Calculated properties

AlN$_{3}$SiSr in Cc, no. 9 / a calculation of Ce³⁺'s light (r²SCAN+U ΔSCF and a learned potential's force constants) / width of each of Ce³⁺'s two emission bands at 300 K: 234 meV